- ordered Hf₁.₅Zr₀.₅Ni₂GaSb (C2): SG4 average volume per atom 17.4 Å³ per atom
- Mn₂B (Fddd): PET-OMat-S (machine-learned potential) average volume per atom 8.8 Å³ per atom [experiment: Mn2B (I4/mcm): volume 9.29 Å³/atom (diffraction)]
- CaMg₅Cu₂ (Immm): r2SCAN average volume per atom 21.5 Å³ per atom
- Ca4Zn3Cu3Al2 (Pm): PET-MAD-S 1.6 (machine-learned potential) average volume per atom 18.9 Å³ per atom
- Mg₄Rh₃Cu (I4/mmm): PBEsol average volume per atom 14.7 Å³ per atom
- ordered Zr₀.₇₅Ti₁.₂₅Si (Pm): PET-OMat-S (machine-learned potential) average volume per atom 17.2 Å³ per atom
- NbRhPt₃ (Cmcm): r2SCAN average volume per atom 15.3 Å³ per atom
- MnNi₃Zn₂ (P-3m1): PBEsol average volume per atom 11.5 Å³ per atom
- MnFe₂PdNi₂ (P4/mmm): SevenNet-0 (machine-learned potential) average volume per atom 12.4 Å³ per atom
- Ni₂Au₃CuSn₆ (P-31m): SevenNet-0 (machine-learned potential) average volume per atom 20.6 Å³ per atom
- BeCdSe2 (Pmn21): PET-MAD-S 1.6 (machine-learned potential) average volume per atom 22.2 Å³ per atom
- Pd₂AgAuZn (Cmcm): r2SCAN average volume per atom 15.5 Å³ per atom
- TaMnCo₂ (Fm-3m): PBEsol average volume per atom 12.7 Å³ per atom
- ordered Mg₀.₂Zn₀.₈Se₀.₈S₀.₂ (C2): PET-OMAD-S (machine-learned potential) average volume per atom 22.4 Å³ per atom
- TaMnNi5Rh (Pmmm): r2SCAN average volume per atom 12.1 Å³ per atom
- Ag₂O₃ (Fdd2): r2SCAN+D4 average volume per atom 12.3 Å³ per atom [experiment: volume 12.36 Å³/atom (diffraction)]